Simulation summary

compound  symmetry  case  lab value  functional  remark  bulk modulus [GPa]
HfGeO4  Pmn21  -  HfGeO4 (I41/a): bulk modulus 242 GPa  MACE-MPA-0 (machine-learned potential)  -  198
RbBaI₃  Pnma, orthorhombic  -  -  PET-OMAD-S+D3(BJ) (machine-learned potential)  -  15
3R-WS₂  R3m, rhombohedral  -  WS2 (P63/mmc): bulk modulus 61 GPa  GFN1-xTB (tight binding)  doubtful: it relaxed to a cell whose proportions differ from the given one's by over 8%  62
2H-GaAs  -  -  GaAs (phase not stated): bulk modulus 76.7 GPa (78 K, adiabatic)  DFT-PBEsol  -  66
Sn₂Cu  Fm3̄m, cubic  -  -  DFT-PBE  -  66
Al₈Te₂Se₃S₃  P3m1, trigonal  -  -  MACE-MPA-0+D3(BJ) (machine-learned potential)  -  26
Sc₇GaN₈  P2/m, monoclinic  -  -  PET-OMat-S (machine-learned potential)  -  194
GeO₂  R32, rhombohedral  -  GeO2 (rutile, P42/mnm): bulk modulus 265 GPa  DFT-PBE  -  41
Pb2TiSnO6  P4/mmm  -  -  SevenNet-l3i5 (machine-learned potential)  -  153
WSeO6  P4mm  -  -  PET-OMAD-S (machine-learned potential)  -  102
CoNi2Ru  Cmmm  -  -  MACE-MPA-0 (machine-learned potential)  -  235
MgZnO₂  P3m1, trigonal  -  -  rigid-ion Morse (force field)  -  134
Hf2Zr2SnS10  R-3m  -  -  MACE-MPA-0 (machine-learned potential)  -  54
BaHF  F-43m  -  -  LAK  -  46
CoAuAl  P3m1  -  -  SevenNet-0 (machine-learned potential)  -  161
ScSnSe2I  I-4m2  -  -  DFT-PBEsol  -  41
IrNi₄Si₁₀  Immm, orthorhombic  -  -  PET-OMat-S (machine-learned potential)  -  158
CdZn3Se4  P-43m  -  -  DFT-PBEsol  -  61
Ti₃CN₂  Immm, orthorhombic  -  -  MACE-MPA-0 (machine-learned potential)  -  285
WZ InAs  -  -  InAs (F-43m): bulk modulus 58 GPa  GFN1-xTB (tight binding)  -  53
CsGe3P3  Pmc21  -  -  SevenNet-l3i5 (machine-learned potential)  doubtful: it relaxed to a cell whose proportions differ from the given one's by over 8%  19
B2 CoFe  Pm3̄m, cubic  -  bulk modulus 188 GPa (300 K)  DFT-PBEsol  -  215
ZrPCl  P3m1, trigonal  -  -  DFT (LDA)  -  34
hexagonal diamond Si  P63/mmc  -  Si (Fd-3m): bulk modulus 98.8 GPa (isothermal)  DFT-PBEsol  -  94
CaAl₂  I4/mmm, tetragonal  -  CaAl2 (Fd-3m): bulk modulus 47 GPa  PET-OMAD-S (machine-learned potential)  -  44
Ir₂NiCu₃  P3̄m1, trigonal  -  -  MACE-MPA-0 (machine-learned potential)  -  203
Ca₆GaN₅  P6₃/mcm, hexagonal  lattice parameters set to Sr₆GaN₅ values  -  r2SCAN+D3(BJ)  -  31
ScOBiS2  P4/nmm  -  -  MACE-MPA-0+D3(BJ) (machine-learned potential)  doubtful: the cell is unstable against strain in DFT  77
MgCd₂Zn₃O₆  Cm, monoclinic  -  -  MACE-MPA-0 (machine-learned potential)  -  105
ZrNbF₆  Fm3̄m, cubic  -  -  DFT-PBE  -  93
face-centered cubic Ti  -  -  Ti (P63/mmc): bulk modulus 108 GPa (polycrystal, annealed, commercial purity)  CHGNet 0.3.0 (machine-learned potential)  -  84
AsSbSeTe₂  R3m, rhombohedral  -  -  PET-MAD-S 1.6+D3(BJ) (machine-learned potential)  -  30